Simulation summary

formula  space group  system  functional  V/N [A^3/atom]  measured
Al5GaTe6  Cm, #8  -  r2SCAN+D3(BJ)  31.3  -
wurtzite beryllium oxide  P6_3mc, #186  -  MS0  6.8  volume = 6.90 Å³/atom (diffraction)
Au3NbSeTe3  R3m, #160  -  r²SCAN  30.1  -
Sr2Cd4AlInSi2  C2  at 0.5 GPa  PET-OMAD-S (machine-learned potential)  22.9  -
Al3AsSb2  P3m1  -  GGA-PBEsol  27.1  -
W2MoS5Te  P3m1  -  rVV10  19.7  -
LuPt2Si2  I4/mmm, #139  -  HSE  16.8  volume = 16.67 Å³/atom (diffraction)
Mg2CdO3  P-3m1, #164  under 6 GPa  PET-OMat-S (machine-learned potential)  10.5  -
Al3BN2As2  Cm, #8  -  HSE  13.9  -
lithium hydrosulfide (LiHS)  Ama2, #40  -  GGA-PBEsol  15.2  volume = 15.90 Å³/atom (diffraction)
ordered Sr0.5Ca0.5Au  Fm-3m, #225  -  PET-MAD-S 1.6 (machine-learned potential)  25.7  -
Ga3NAs2  P3m1, #156  -  HSEsol  18.4  -
CaHfPt2Sn  I-4m2, #119  -  optB86b-vdW  21.8  -
W5Ag  Cmmm, #65  +1% equibiaxial strain in (001)  HISS  16.2  -
Ti2ZrC  C2/m  -  rev-vdW-DF2  15.4  -
Na2Mg2Si2O7  P-31m, #162  -  r²SCAN  10.7  -